DFT results

r²SCAN+rVV10 run on mitrofanovite Pt3Te4 (R-3m) finished: unit-cell edge length a = 4.000 Å, lattice parameter c = 36.06 Å, crystallographic density D_x = 10.92 g/cm³, average nearest-neighbor distance = 2.645 Å [experimental value: a = 3.99, c = 35.4 Å (trigonal layered mitrofanovite, single crystal, hexagonal setting, synchrotron X-ray diffraction)]
hybrid DFT (HSE06) run on orthorhombic BaSr2S3 (Immm) finished: unit-cell edge length a = 4.348 Å, b = 6.183 Å, lattice parameter c = 13.09 Å, crystallographic density D_x = 3.858 g/cm³, average nearest-neighbor distance = 3.031 Å
DFT (r2SCAN) run on tetragonal Zr8V (I4/mmm) finished: unit-cell edge length a = 11.11 Å, lattice parameter c = 3.205 Å, crystallographic density D_x = 6.551 g/cm³, average nearest-neighbor distance = 2.976 Å, min. Zr–1NN distance = 2.902 Å, longest Zr–neighbour distance in the first coordination sphere = 3.421 Å
DFT (r2SCAN) run on BaCdAsF (P4/nmm) finished: unit-cell edge length a = 4.426 Å, crystallographic density D_x = 6.083 g/cm³, average nearest-neighbor distance = 2.721 Å [experimental value: a = 4.401 Å (powder)]
DFT (r2SCAN) run on cubic V3Au (Pm-3m) finished: unit-cell edge length a = 3.850 Å, crystallographic density D_x = 10.18 g/cm³, average nearest-neighbor distance = 2.723 Å [experimental value: a = 3.964 Å (diffraction)]
hybrid DFT (HSE06) run on tetragonal RbCuC2 (P42/mmc) finished: unit-cell edge length a = 4.943 Å, crystallographic density D_x = 2.765 g/cm³, average nearest-neighbor distance = 1.913 Å [experimental value: a = 4.918 Å (X-ray powder diffraction)]
DFT (PBEsol) run on rhombohedral NaZn4As3 (R-3m) finished: unit-cell edge length a = 4.120 Å, lattice parameter c = 32.54 Å, crystallographic density D_x = 5.303 g/cm³, average nearest-neighbor distance = 2.539 Å [experimental value: a = 4.169, c = 32.86 Å (200 K, diffraction)]
DFT (r2SCAN) run on monoclinic Ni3Pd3InSn (Pm) finished: unit-cell edge length a = 5.490 Å, b = 4.393 Å, lattice parameter c = 5.514 Å, crystallographic density D_x = 10.48 g/cm³, average nearest-neighbor distance = 2.648 Å, lattice angle β of the conventional cell = 119.7 deg